First-principles data

SiO2 (space group P3121) by LDA → calculated E_g (direct) 6.043 eV; vs experimental value: SiO2 (P42/mnm): optical gap = 8.75 eV (single crystal, 290 K, optical absorption threshold)
ordered Hg0.2Zn0.8Se0.8Te0.2 (space group Imm2), (001) biaxial strain, ε_∥ = +2.4%, ε_⊥ = 0 by r2SCAN → calculated E_g (direct) 0.704 eV